## Rh2Sn intermetallic [Pnma, orthorhombic]
r2SCAN results
D(E) averaged from about 0.4 eV below to about 0.4 eV above EF: 0.667 states/eV per atom

## MnPtNi6 [Fm-3m]
PBEsol results
D(E) averaged from about 0.4 eV below to about 0.4 eV above EF: 1.199 states/eV per atom
spin polarization ratio near the Fermi energy: -28.29 %
max. atomic spin moment ms: 3.437 Bohr magnetons

## LuLaPt2Bi2 intermetallic [R3m, rhombohedral], point defect V_Bi^{0} (10-fold site), 24-atom host supercell
r²SCAN+rVV10 results
D(E) averaged from about 0.4 eV below to about 0.4 eV above EF: 0.206 states/eV per atom

## hafnium germanide (Hf2Ge) [I4/mcm, tetragonal], point defect Zr_Hf, with 6.25% zirconium
PBE results
D(E) averaged from about 0.4 eV below to about 0.4 eV above EF: 0.437 states/eV per atom

## alpha-CTa2, point defect P_C, sublattice concentration 1/9
PBEsol results
D(E) averaged from about 0.4 eV below to about 0.4 eV above EF: 0.319 states/eV per atom

## Lu2Zn17 intermetallic [R-3m, rhombohedral]
r2SCAN results
D(E) averaged from about 0.4 eV below to about 0.4 eV above EF: 0.212 states/eV per atom

## S5Te3TiVW2 [Cm, monoclinic]
r²SCAN+rVV10 results
remark: doubtful
D(E) averaged from about 0.4 eV below to about 0.4 eV above EF: 0.429 states/eV per atom

## molybdenum boride (MoB2) [P6_3/mmc, hexagonal]
LDA results
D(E) averaged from about 0.4 eV below to about 0.4 eV above EF: 0.277 states/eV per atom

## ordered Ge0.875Si0.125 [R3, rhombohedral], point defect Sb_Ge (site 2 of 3), with 3.57% antimony
GFN1-xTB (tight binding) results
D(E) averaged from about 0.4 eV below to about 0.4 eV above EF: 0.235 states/eV per atom

## ordered Mg0.5Zn0.5Ag3 [P4/mmm, tetragonal], point defect Al_Mg, sublattice concentration 1/4
r2SCAN results
D(E) averaged from about 0.4 eV below to about 0.4 eV above EF: 0.267 states/eV per atom

## Li4PdCdIn2 [R3m]
LAK results
D(E) averaged from about 0.4 eV below to about 0.4 eV above EF: 0.318 states/eV per atom

## ordered W0.5Mo0.5 [P4/mmm, tetragonal], point defect V_Mo^{0}, 32-atom supercell at +0.75% (001) epitaxial strain
LDA results
D(E) averaged from about 0.4 eV below to about 0.4 eV above EF: 0.543 states/eV per atom

## LaCu2Sn2 intermetallic [P4/nmm, tetragonal], point defect Sb_Sn (5-fold site), with 25% antimony
LAK results
D(E) averaged from about 0.4 eV below to about 0.4 eV above EF: 0.274 states/eV per atom

## zirconium tantalum carbide (ZrTaC2) [R-3m, rhombohedral], point defect V_Ta^{0}, 28-atom host supercell
optB86b-vdW results
D(E) averaged from about 0.4 eV below to about 0.4 eV above EF: 0.256 states/eV per atom

## lanthanum boride (LaB6) [Pm-3m, cubic]
PBEsol results
D(E) averaged from about 0.4 eV below to about 0.4 eV above EF: 0.132 states/eV per atom

## MoNbS3Se [P3m1, trigonal], point defect Te_S (site 2 of 3), sublattice concentration 1/12
LDA results
remark: doubtful
D(E) averaged from about 0.4 eV below to about 0.4 eV above EF: 0.412 states/eV per atom

## HfS4Se2Sn3Te2, two-dimensional (2D) nanosheet
PBEsol results
D(E) averaged from about 0.4 eV below to about 0.4 eV above EF: 0.261 states/eV per atom

## chromium molybdenum boride (CrMo2B12) [Immm, orthorhombic]
PBE results
D(E) averaged from about 0.4 eV below to about 0.4 eV above EF: 0.118 states/eV per atom

## AlC2SbTi4 [P-6m2, hexagonal], point defect Sn_Al, sublattice concentration 1/4
PBEsol results
D(E) averaged from about 0.4 eV below to about 0.4 eV above EF: 0.505 states/eV per atom

## sodium lithium indium antimonide (Na2Li4InSb) [R-3m, rhombohedral], point defect V_In^{0}, 32-atom host supercell
r2SCAN results
D(E) averaged from about 0.4 eV below to about 0.4 eV above EF: 0.269 states/eV per atom

## tantalum tungsten molybdenum selenide (TaWMo2Se8) [Pmm2, orthorhombic]
GFN1-xTB (tight binding) results
D(E) averaged from about 0.4 eV below to about 0.4 eV above EF: 0.311 states/eV per atom

## CoFe [R-3m]
r²SCAN+rVV10 results
remark: doubtful
D(E) averaged from about 0.4 eV below to about 0.4 eV above EF: 0.365 states/eV per atom
spin polarization ratio near the Fermi energy: -26.57 %

## L12 Fe3Pt
PBEsol results
D(E) averaged from about 0.4 eV below to about 0.4 eV above EF: 1.190 states/eV per atom
spin polarization ratio near the Fermi energy: -30.58 %
max. atomic spin moment ms: 2.564 Bohr magnetons
measured: ordered moment = 2.7 μB (for Fe)

## S4SeSn2Te3W2 [P3m1, trigonal]
rVV10 results
D(E) averaged from about 0.4 eV below to about 0.4 eV above EF: 0.369 states/eV per atom

## CNZr2 [Pm, monoclinic], point defect Cl_C (site 2 of 4), with 25% chlorine
LDA results
D(E) averaged from about 0.4 eV below to about 0.4 eV above EF: 0.358 states/eV per atom

## zirconium chloride (ZrCl3) [P6_3/mcm, hexagonal], point defect Hf_Zr, sublattice concentration 1/6
LDA results
remark: doubtful
D(E) averaged from about 0.4 eV below to about 0.4 eV above EF: 0.299 states/eV per atom

## IrO2 [P42/mnm], Al substituting for Ir, 1 in 8
TPSS results
D(E) averaged from about 0.4 eV below to about 0.4 eV above EF: 0.451 states/eV per atom

## Mg2Cu3Zn intermetallic [R-3m, rhombohedral], point defect V_Cu^{0}, 24-atom host supercell
LDA results
remark: doubtful: the average over energy may be far from the value at the Fermi level itself, and can even change the other way
D(E) averaged from about 0.4 eV below to about 0.4 eV above EF: 0.370 states/eV per atom

## Ge2ScTaTe2 [P4mm, tetragonal], point defect Bi_Ge, sublattice concentration 1/8
PBE results
D(E) averaged from about 0.4 eV below to about 0.4 eV above EF: 0.322 states/eV per atom

## HfNi3 [P63/mmc], Ta substituting for Hf, 1 in 6
r2SCAN results
D(E) averaged from about 0.4 eV below to about 0.4 eV above EF: 0.359 states/eV per atom

## hafnium titanium niobium nitride (HfTi2Nb2N5) [C2/m, monoclinic], point defect Hf_Nb^{0}, 30-atom host supercell
PBE results
D(E) averaged from about 0.4 eV below to about 0.4 eV above EF: 0.390 states/eV per atom

## ordered W0.5Mo0.5N [P3m1, trigonal]
r²SCAN+rVV10+SOC results
D(E) averaged from about 0.4 eV below to about 0.4 eV above EF: 0.641 states/eV per atom